Computed values

PbNiC$_2$O$_6$ [#166], at a pressure of 7.5 GPa | PBEsol+U | net magnetic moment μ: 0.20 μB per atom
Co4Si [I4/m], spins parallel | r2SCAN | net magnetic moment μ: 1.18 μB per atom
MgMnSe$_2$ [#115] | TASK | net magnetic moment μ: 1.25 μB per atom
barium cobalt niobate (Ba$_3$CoNb$_2$O$_9$) [#164] | GAM | net magnetic moment μ: 0.20 μB per atom; vs experiment: saturation moment per atom = 0.1 μB (powder, in a saturating field, 0.5 K, SQUID magnetometry)